DFT results

Cd2AsCl (space group #160), +2.4% (0001) biaxial strain, out-of-plane dimension fixed by WC => E(ε) − E(0) 11.94 meV atom⁻¹, direction-averaged in-plane stress σip (positive for tension) 2.651 GPa
ordered GaSe0.5S0.5, free-standing 2D crystal by LDA => calculated minimum direct band gap 2.385 eV
CuLiFBr (space group #156) by HSE06 => calculated minimum direct band gap 3.154 eV
CrVTe4 (space group P-6m2) by r2SCAN+rVV10 => maximum local spin moment 2.702 μB
Ta3VS10 (space group Pmm2), at 4 GPa by MACE-MPA-0 (machine-learned potential) => volume 20.9 Å^3/atom
ordered Mo0.5W0.5S2 (space group #187), ε_biax = +0.5% in the (0001) plane by GW (G₀W₀@LDA) => calculated band-gap energy 1.19 eV [experimental value: unstrained Mo0.5W0.5S2 (alloy, P63/mmc): band gap 1.4 eV (photoluminescence at ambient conditions)]
NbWO4 (space group #65), ε_biax = +4.5% in the (001) plane by PBE => DOS near EF (about ±0.2 eV) 0.488 states/eV per atom
Pb2ZnS2Te (space group I4mm), at 6 GPa by LDA => DOS near EF (about ±0.2 eV) 0.212 states/eV per atom